DFT results

* TaSiC2 in P6_3mc, no. 186, (10-10) surface plane, 13.9 Å thick layer: PET-OMat-S (machine-learned potential) surface formation energy 1.4 J/m2
* PbSnS2 in Amm2, no. 38, (010) surface plane, 10.2 Å thick layer: rVV10 electron affinity (EA) 4.1 eV
* GaAlO3, (0001) film, about 9 Å thick, with Y for the outermost Ga: BLYP ionisation energy 2.1 eV
* In2Ga4P3Sb3 in Pmm2, no. 25, Si replacing Ga (next to 4 Sb), 1 in every 8 substituted: GGA-PBEsol substitutional energy 1.0 eV
* NaNCO in R3m, no. 160, (11-20) surface plane, 3.5 Å thick layer: DFT-LDA surface formation energy 0.3 J/m2
* Pd3Ni3GeSi2 in P-6, no. 174, In replacing Si (next to 6 Ni and 3 Pd), x_In = 16.7%: GGA-PBEsol unit-cell parameter a 6.143 Å, cell parameter along the c axis 3.579 Å, mean distance between the dopant and its 9 nearest neighbours 2.534 Å, atomic volume change ΔΩ/Ω_0 3.139 %
* wurtzite gallium antimonide, (10-10) surface plane, 7.6 Å thick layer: GGA-PBE computed lowest direct band-gap energy E_dir 0.679 eV [measured: GaSb (P63mc): band gap 0.84 eV (nanostructure, monochromated valence EELS onset)]
* ordered Sc0.5In0.5N in R-3m, no. 166, O replacing N, +1.2% equibiaxial strain in (0001) ∥ cubic {111}, replacing 1 in every 14: MACE-MPA-0+D3(BJ) (machine-learned potential) substitutional energy -2.6 eV